{"formula": "ordered Hg₀.₅Zn₀.₅S₀.₅Se₀.₅", "sg": "No. 156", "xc": "ωB97X", "calculated bandgap [eV]": 4.99}
{"formula": "ordered In₀.₇₅Ga₀.₂₅Sb₀.₅As₀.₅", "sg": "No. 156", "xc": "rev-vdW-DF2", "calculated bandgap [eV]": 0.00}
{"formula": "CuIn₂BiSe₂", "sg": "No. 119", "xc": "LDA", "calculated bandgap [eV]": 0.00}
{"formula": "RbKPtF₆", "sg": "No. 149", "xc": "DD-RSH-CAM", "calculated bandgap [eV]": 10.38}
{"formula": "In4P3Bi", "sg": "P-43m", "xc": "revPBE0", "calculated bandgap [eV]": 0.83}
{"formula": "SrPb₂SiCl₂", "sg": "No. 12", "xc": "HISS", "calculated bandgap [eV]": 0.00}
{"formula": "HfTiSn4", "sg": "I422", "xc": "HSE06", "calculated bandgap [eV]": 0.00}
{"formula": "Cs₂SrOsO₆", "sg": "No. 225", "case": "in the Rb₂SrOsO₆ lattice", "xc": "DD-r²SCANH", "calculated bandgap [eV]": 2.99}
{"formula": "B₂Al₄P₅As", "sg": "No. 156", "case": "(0001) biaxial strain, ε∥ = +1.5%, ε⊥ = 0", "xc": "PBEsol", "calculated bandgap [eV]": 0.56}
{"formula": "VCl₂", "sg": "No. 12", "case": "applied [010]–[001] shear of +4.5%", "xc": "HSE06+D3(BJ)", "calculated bandgap [eV]": 4.07}
{"formula": "TiAgB", "sg": "No. 63", "case": "biaxially strained by +2.4% in the (100) plane", "xc": "HSE06", "calculated bandgap [eV]": 0.00}
{"formula": "ordered Zr₀.₅Ti₁.₅Mo₃Cr", "sg": "No. 160", "case": "in the Hf₃ZrMo₆Cr₂ lattice", "xc": "HSE06", "calculated bandgap [eV]": 0.00}
{"formula": "MgSiO₃ post-perovskite", "xc": "LDA", "calculated bandgap [eV]": 4.99, "measured": "MgSiO3 (enstatite, Pbca): band gap = 8.8 eV (300 K, normal-incidence specular reflectance)"}
{"formula": "CsIrSe2", "sg": "R-3m", "xc": "HSE06", "calculated bandgap [eV]": 1.94}
{"formula": "ZrVW", "sg": "No. 129", "xc": "HSE06", "calculated bandgap [eV]": 0.00}
{"formula": "HfTiNbN3", "sg": "I4mm", "case": "at 3 GPa", "xc": "PBEsol+DMFT", "calculated bandgap [eV]": 0.00}
{"formula": "In₃BN₃P", "sg": "No. 156", "xc": "HISS", "calculated bandgap [eV]": 0.68}
{"formula": "LaCu2Au", "sg": "P4/mmm", "case": "on the lattice of LaPd2Au", "xc": "r²SCAN+D3(BJ)-ATM+SOC", "calculated bandgap [eV]": 0.00}
{"formula": "Lu₂PbI₂", "sg": "No. 166", "case": "biaxially strained by -1.5% in the (0001) plane", "xc": "HISS", "calculated bandgap [eV]": 0.38}
{"formula": "CdSnSiO₅", "sg": "No. 15", "case": "-0.8% uniaxial deformation along [001]", "xc": "HSE06", "calculated bandgap [eV]": 4.22}
{"formula": "Hg4S3Te", "sg": "Amm2", "case": "on the lattice of Cd4S3Te", "xc": "optB86b-vdW", "calculated bandgap [eV]": 0.00}
{"formula": "Ba₃CaFe₂Se₉", "sg": "No. 156", "xc": "PBEsol", "remark": "not the ground state", "calculated bandgap [eV]": 0.00}
{"formula": "Si4C3Ge", "sg": "P-43m", "xc": "HSEsol", "calculated bandgap [eV]": 0.00}
{"formula": "NbTa2W3", "sg": "Cmm2", "xc": "HISS+SOC", "calculated bandgap [eV]": 0.00}
{"formula": "hexagonal CdTe", "xc": "B1WC", "calculated bandgap [eV]": 1.64, "measured": "CdTe (P63mc): band gap = 1.47 eV (film, UV-Vis absorption)"}
{"formula": "γ-InSe", "sg": "No. 160", "xc": "r²SCANh", "calculated bandgap [eV]": 1.22, "measured": "band gap = 1.26 eV (300 K, Photoluminescence)"}
{"formula": "RbCdSbBr₃Cl₃", "sg": "No. 1", "case": "-1.6% uniaxial deformation along [100]", "xc": "AM05", "calculated bandgap [eV]": 3.15}
{"formula": "BaCN2", "sg": "R-3m", "case": "+0.5% biaxial strain in the (0001) plane", "xc": "LC-ωPBE", "calculated bandgap [eV]": 9.15}
{"formula": "CaMgAsH", "sg": "No. 129", "xc": "HSE06", "calculated bandgap [eV]": 1.41}
{"formula": "AlB₂N₃", "sg": "No. 156", "xc": "M06-2X", "calculated bandgap [eV]": 7.27}
{"formula": "Ca₃Tl₃Se₂SCl₃", "sg": "No. 8", "xc": "DSH", "calculated bandgap [eV]": 3.89}
{"formula": "Ag4CuAu3Sb4", "sg": "I-42m", "xc": "HISS", "calculated bandgap [eV]": 0.00}